With r²SCAN-L, we obtain for hexagonal TiMo2AlC2 [P6_3/mmc] a DOS within ~0.4 eV of EF of 0.455 states/eV per atom.
Calculations on orthorhombic TaCuAl [Imma] with optB86b-vdW yield a DOS within ~0.2 eV of EF of 0.528 states/eV per atom.
With r2SCAN meta-GGA, we obtain for trigonal ScHf3N2S2 [P3m1] a basal-plane ρe-ph at 300 K of 31.58 micro-ohm cm, a phonon-limited resistivity along the c axis at 300 K of 84.74 micro-ohm cm, a λ of 0.603 and a 300 K electron mean free path of 4.205 nm.
With HSE06 hybrid DFT, we obtain for rhombohedral NiAl4 [R-3m] (remark: without LO-TO splitting) a highest Γ-point phonon frequency of 336 cm-1.
Calculations on NiAs-type titanium monosulfide (under uniaxial strain of -3.6% in the [1-100] direction) with DFT-LDA yield a DOS within ~0.2 eV of EF of 0.449 states/eV per atom, an average Fermi velocity of 2.908 10⁵ m/s, an E(ε) − E(0) of 10.90 meV per atom and a uniaxial stress (+ tensile, − compressive) of -7.327 GPa.
Calculations on monoclinic Y6Sb3TeSe2 [C2/m] with DFT (PBEsol) yield a V/N of 26.8 Å3/atom.
Calculations on tetragonal MgZnO2 [P4/nmm] (P = 4 GPa) with HSE06 hybrid DFT yield a calculated smallest direct gap of 4.839 eV. Experiment gives MgZnO2 (alloy, P63mc) a band gap of 4.5 eV (film).
Calculations on orthorhombic Ru2PtNi [Cmmm] (biaxial ε∥ = +2.4%, (100) plane) with DFT (PBEsol) yield a DOS within ~0.2 eV of EF of 1.547 states/eV per atom, an average Fermi velocity of 3.384 10⁵ m/s, a Drude plasma energy ħω_p averaged over directions of 7.338 eV, a product of resistivity and electron mean free path, averaged over directions of 4.294 10⁻¹⁶ Ω m², an E(ε) − E(0) of 21.59 meV per atom and a half-trace of the in-plane stress tensor (compression negative) of 10.61 GPa.
Calculations on rhombohedral Na2ScO6I [R-3] with MS2 yield a calculated band gap of 2.95 eV.
Calculations on Al2NiSi [P63/mmc] (on the lattice of Mg2NiSi) with HSE06 hybrid DFT yield a calculated band gap of 0.00 eV.
Calculations on cubic NbAl [Fd-3m] (using the WAl cell parameters) with DFT (PBEsol) yield a lowest optical-branch frequency at the BZ center (negative for an imaginary mode) of 220.8 cm-1, a λ of 0.540 and a 300 K electron mean free path of 4.688 nm.
Calculations on monoclinic YWN3 [P2_1/m] with r2SCAN meta-GGA yield a ΔEf of -1.20 eV atom⁻¹.
With HISS, we obtain for CH4 [C2/c] (at 2 GPa) a calculated smallest direct gap of 10.40 eV.
With r2SCAN meta-GGA, we obtain for orthorhombic Ti3Mo [Immm] a bulk resistivity at room temperature of 53.0 micro-ohm cm.
With DFT (PBEsol), we obtain for orthorhombic LaMn2SbAs [Cmcm] a DOS within ~0.2 eV of EF of 0.682 states/eV per atom, a spin polarization ratio near the Fermi energy of -5.17 % and a largest local magnetic moment (spin contribution) of 2.016 μB.
With PET-OMat-S (machine-learned potential), we obtain for rhombohedral In3Ga2Al2P7 [R3m] a ΔEf of -0.37 eV atom⁻¹.
Calculations on cubic TiTaMoIr [F-43m] with r2SCAN meta-GGA yield a λ of 0.157 and a 300 K electron mean free path of 23.27 nm.
Calculations on ZrAg5 [Cmmm] with DFT (PBEsol) yield a Debye temperature ΘD from the average sound velocity of 229.0 K.
With HSE06 hybrid DFT, we obtain for orthorhombic WRh2Cu [Pmmm] a polycrystalline transverse sound velocity of 2.989 km/s and a Debye temperature ΘD from the average sound velocity of 416.2 K.
Calculations on orthorhombic Mg2ZnCd2O5 [Imm2] with MS-PBEl yield a hole effective mass mh* harmonically averaged over directions of 1.265 m₀ and a ΔE_mix vs. Imm2 Mg2Zn3O5 and Imm2 Mg2Cd3O5 of 0.710 meV per atom.
Calculations on CdI2-type hafnium diselenide (under +3.6% shear between [1-100] and [11-20]) with rev-vdW-DF2 yield an E(ε) − E(0) of 4.806 meV per atom and a shear stress component of 1.708 GPa.
Calculations on trigonal CsGeO6I [P312] with HSE06 hybrid DFT yield a calculated smallest direct gap of 4.849 eV and a hole effective mass mh* harmonically averaged over directions of 2.293 m₀.
Calculations on L21 TiPd2In with DFT (PBEsol) (remark: without LO-TO splitting) yield a highest Γ-point phonon frequency of 186 cm-1.
Calculations on rhombohedral Li2TlAsI6 [R-3] (under uniaxial strain of +1% in the [0001] direction) with optB88-vdW yield an E(ε) − E(0) of 0.132 meV per atom and a uniaxial stress (+ tensile, − compressive) of 0.110 GPa.
Calculations on trigonal La2C [P-3m1] (using the Y2C cell parameters) with DFT (PBEsol) yield a bulk resistivity at room temperature of 58.9 micro-ohm cm.
With DFT (PBEsol), we obtain for cubic gallium arsenate (GaAsO4) [F-43m] a ΔEf of -1.40 eV atom⁻¹. In the lab, GaAsO4 (P3121) shows a formation enthalpy of -240.6 kcal/mol (298 K).
With MACE-MPA-0 (machine-learned potential), we obtain for Rb4AuHCl2 [P2/m] a lowest optical-branch frequency at the BZ center (negative for an imaginary mode) of 38.85 cm-1.
Calculations on tetragonal CaNiZnSi2 [I-4m2] with PET-OMat-S (machine-learned potential) (remark: without LO-TO splitting) yield a highest Γ-point phonon frequency of 416 cm-1.
Calculations on monoclinic La4SnGe3 [Cm] with HSE12s yield a V/N of 28.3 Å3/atom.
With r2SCAN meta-GGA, we obtain for orthorhombic TaVGa2 [Amm2] ((001)-plane biaxial strain: +1.6%, cell clamped out of plane) a lowest optical-branch frequency at the BZ center (negative for an imaginary mode) of 65.06 cm-1.
With HSE06 hybrid DFT, we obtain for monoclinic Na2YBiSe4 [P2/m] a ΔEf of -1.36 eV atom⁻¹.
Calculations on orthorhombic Ba2Co3S5 [Cmmm] with DFT (PBEsol) (remark: not the ground state; doubtful: it relaxed to a cell whose proportions differ from the given one's by over 8%) yield a lowest optical-branch frequency at the BZ center (negative for an imaginary mode) of -74.03 cm-1.